According to HSE06 hybrid DFT, orthorhombic Ag3SbS3 in P212121 has a theoretical minimum direct band gap of 2.12 eV and a theoretical fundamental gap including spin–orbit effects of 2.09 eV. When Ag3SbS3 (pyrargyrite, R3c) is measured, the optical gap is 1.93 eV (single crystal, 300 K, synthetic crystal, absorption edge).
According to HSE06+D3, orthorhombic Cu2HgSiS4 in Pmn21 has a theoretical minimum direct band gap of 1.82 eV, a theoretical fundamental gap including spin–orbit effects of 1.82 eV, a crystallographic density Dx of 5.37 g/cm³ and a decomposition energy ΔEd (compound minus competing phases) of -29 meV atom⁻¹. Measurements on Cu2HgSiS4 (Pmn21) find a density of 5.218 g/cm³ (wurtz-stannite, 300 K, X-ray).
At the HSE06 hybrid DFT level, wolframite-type ScNbO4 in P2/c shows a theoretical minimum direct band gap of 5.20 eV and a theoretical fundamental gap including spin–orbit effects of 5.14 eV. Experimentally, it has a band gap of 4.8 eV (monoclinic wolframite-type, powder, UV-vis diffuse reflectance).
At the HSE06 hybrid DFT level, cubic perovskite RbCaH3 shows a theoretical minimum direct band gap of 4.45 eV.
At the HSE06 hybrid DFT level, monoclinic LaY7O12 in C2/c shows a theoretical minimum direct band gap of 5.64 eV.
According to HSE06 hybrid DFT, monoclinic MgZn2Te3 in Cc has a theoretical minimum direct band gap of 2.53 eV and a theoretical fundamental gap including spin–orbit effects of 2.23 eV.
According to HSE06 hybrid DFT, PrZnSbO in P4/nmm (remark: 4f levels left out) has a theoretical minimum direct band gap of 0.75 eV.
At the HSE06 hybrid DFT level, K2CuNbSe4 in Fddd shows a theoretical minimum direct band gap of 2.68 eV.
At the HSE06 hybrid DFT level, hexagonal Mg2Sn3O8 in P63mc shows a theoretical minimum direct band gap of 3.96 eV.
At the HSE06 hybrid DFT level, orthorhombic LiTaO3 in Pnma shows a theoretical minimum direct band gap of 4.16 eV, a crystallographic density Dx of 7.57 g/cm³ and a decomposition energy ΔEd (compound minus competing phases) of 110 meV atom⁻¹. In experiments on LiTaO3 (R3c), the smallest direct gap is 4.9 eV (298 K). In experiments on LiTaO3 (trigonal, R3c), the density is 7.45 g/cm³ (single crystal, 298 K).
At the HSE06 hybrid DFT level, rhombohedral ZnGa2SnO6 in R3 shows a theoretical minimum direct band gap of 3.77 eV.
At the HSE06 hybrid DFT level, triclinic CrSb3C8N8H20F24 in P1 shows a theoretical minimum direct band gap of 2.97 eV.
At the HSE06 hybrid DFT level, hexagonal RbSnIO6 in P6322 shows a theoretical minimum direct band gap of 4.34 eV and a theoretical fundamental gap including spin–orbit effects of 4.19 eV.
At the HSE06+D3 level, orthorhombic CsLaZnTe3 in Cmcm shows a theoretical minimum direct band gap of 2.23 eV, a theoretical fundamental gap including spin–orbit effects of 1.89 eV, a crystallographic density Dx of 5.53 g/cm³ and a decomposition energy ΔEd (compound minus competing phases) of 11 meV atom⁻¹. Measurements on it find a band gap of 2.12 eV (orthorhombic, approximate) and a density of 5.248 g/cm³ (orthorhombic, 153 K, calculated from X-ray cell).
According to HSE06+D3, rhombohedral ordered Ga0.5Al0.5Sb in R3m has a theoretical minimum direct band gap of 1.21 eV, a crystallographic density Dx of 5.07 g/cm³ and a decomposition energy ΔEd (compound minus competing phases) of 4 meV atom⁻¹.
According to r2SCAN meta-GGA, In2MoO6 in P321 has a theoretical minimum direct band gap of 2.42 eV.
At the r2SCANh level, Hg3ZnSe4 in I-42m shows a theoretical minimum direct band gap of 0.35 eV, a crystallographic density Dx of 7.43 g/cm³ and a decomposition energy ΔEd (compound minus competing phases) of 7 meV atom⁻¹.
At the HSE06 hybrid DFT level, Cu2HgGeTeS3 in Cm shows a theoretical minimum direct band gap of 0.85 eV and a theoretical fundamental gap including spin–orbit effects of 0.79 eV.
According to HSE06 hybrid DFT, CdIn2S4 in Fd-3m has a theoretical minimum direct band gap of 2.34 eV. In experiments on it, the smallest direct gap is 2.47 eV (300 K, photovoltaic effect).
At the HSE06 hybrid DFT level, orthorhombic Ti4SnO10 in Cmmm shows a theoretical minimum direct band gap of 3.52 eV.
At the HSE06 hybrid DFT level, rhombohedral InSbTe3 in R-3m shows a theoretical minimum direct band gap of 0.64 eV and a theoretical fundamental gap including spin–orbit effects of 0.17 eV.
At the HSE06 hybrid DFT level, orthorhombic Pr2TeO6 in P212121 (remark: 4f levels left out) shows a theoretical minimum direct band gap of 5.07 eV and a theoretical fundamental gap including spin–orbit effects of 5.01 eV. Measurements on it find a band gap of 3.7 eV (powder, diffuse reflectance).
According to r2SCAN meta-GGA, C-type Sc2O3 has a theoretical minimum direct band gap of 4.44 eV. When it is measured, the band gap is 6.3 eV.
At the HSE06 hybrid DFT level, Y3ScO6 in Ia-3 shows a theoretical minimum direct band gap of 5.37 eV.